[r²SCAN+D3(BJ)] KCuO (I4/mmm), +1.5% biaxial strain in the (001) plane: ΔE vs. the undeformed cell = 2.260 meV atom⁻¹, average in-plane stress (tensile positive) = 1.225 GPa
[HSE06+D3] CdI2-type S2Si (#164), -1.5% (0001) biaxial strain: volume = 18 Å3/atom [lab value: unstrained S2Si (I-42d): volume 21.34 Å³/atom (diffraction)]
[HSE06+D3(BJ)] O16Se3Te5 (#6) (remark: doubtful: the cell isn't fully relaxed): volume = 15 Å3/atom
[DFT-HSE06] As6Ga5In (#156): calculated band gap = 0.9 eV